Crystal & Space group & Case & expt. & Method & Remark & Average volume per atom [Å³/atom] \\
\hline
AgIn2 & C2/m & - & AgIn2 (I4/mcm): volume 22.17 Å³/atom (diffraction) & PET-MAD-S 1.6 (machine-learned potential) & doubtful & 22.5 \\
Ge$_3$Ni$_4$Si & Pmn2$_1$, #31 & -1.5% axial strain in the [001] direction & - & r2SCAN & - & 12.9 \\